Simulation summary

## CeCoIn5 (space group P4/mmm, no. 123)
rev-vdW-DF2 results
formation enthalpy: -0.26 eV atom⁻¹

## cubic TiBr4
vdW-DF3-opt2 results
formation enthalpy: -1.18 eV atom⁻¹
measured: formation enthalpy -619.7 kJ/mol (298 K)

## β-FeSe (space group P4/nmm, no. 129)
BEEF-vdW results
formation enthalpy: -0.28 eV atom⁻¹
measured: formation enthalpy -75.3 kJ/mol (298 K)

## alpha′-NaV2O5
r2SCAN+D3 results
formation enthalpy: -2.57 eV atom⁻¹

## ScSI (space group Pmmn, no. 59)
optB88-vdW results
formation enthalpy: -1.75 eV atom⁻¹

## Tl3AsSe3 (space group R3m, no. 160)
PBE0 results
formation enthalpy: -0.36 eV atom⁻¹

## tetradymite-type Sb2Te2Se (space group R-3m)
AM05 results
formation enthalpy: -0.18 eV atom⁻¹

## β-Na2S2
MACE-MPA-0 (a learned potential that was trained on PBE), at its own relaxed structure and not DFT's results
formation enthalpy: -0.83 eV atom⁻¹
measured: formation enthalpy -1.03 eV/atom (powder, 298.15 K, experimental value quoted from the National Bureau of Standards tables)

## GdPt (space group Pnma, no. 62)
rev-vdW-DF2 results
formation enthalpy: -1.25 eV atom⁻¹
measured: formation enthalpy -218.6 kJ/mol (powder, direct synthesis calorimetry)

## RbY(TeO3)2 (space group Pnma, no. 62)
LAK results
formation enthalpy: -2.10 eV atom⁻¹

## 211 MAX phase Ta2AlC
revTPSS results
formation enthalpy: -0.59 eV atom⁻¹

## Ba3Zr2S7 (space group P42/mnm, no. 136)
r2SCANh results
formation enthalpy: -2.24 eV atom⁻¹

## TlPbI3 (space group Cmcm, no. 63)
BLYP results
formation enthalpy: -0.73 eV atom⁻¹

## BaLa2In2S7 (space group Pbam, no. 55)
SCAN results
formation enthalpy: -1.83 eV atom⁻¹

## wittichenite (BiCu3S3)
optB86b-vdW results
formation enthalpy: -0.25 eV atom⁻¹
measured: formation enthalpy -209.9 kJ/mol (powder, 298 K, EMF with solid electrolyte)

## B2 IrAl
optB86b-vdW results
formation enthalpy: -0.93 eV atom⁻¹
measured: formation enthalpy -185.5 kJ/mol (powder, direct synthesis calorimetry)

## Cs2CuNbSe4 (space group Fddd, no. 70)
RPBE results
formation enthalpy: -0.99 eV atom⁻¹

## galena (PbS)
PBE0 results
formation enthalpy: -0.58 eV atom⁻¹
measured: formation enthalpy -98.13 kJ/mol, or -0.5085 eV/atom (powder, 298 K, oxide melt drop solution calorimetry)

## CdI2-type CoBr2
rev-vdW-DF2 results
formation enthalpy: -0.29 eV atom⁻¹
measured: formation enthalpy -220.9 kJ/mol (C6, 298 K)

## CsBa2SnS4Cl (space group P21/c, no. 14)
r2SCAN results
formation enthalpy: -1.83 eV atom⁻¹

## CsCl-type RuAl
rVV10 results
formation enthalpy: -0.63 eV atom⁻¹
measured: formation enthalpy -0.64 eV/atom

## TlAgSe2 (space group P-31m, no. 162)
optB86b-vdW results
formation enthalpy: 0.11 eV atom⁻¹

## Ag2In2GeSe6 (space group Cc, no. 9)
optB86b-vdW results
formation enthalpy: -0.32 eV atom⁻¹

## La3S4 (space group I-43d, no. 220)
HSE06 results
formation enthalpy: -2.37 eV atom⁻¹
measured: formation enthalpy -401 kcal/mol (298 K)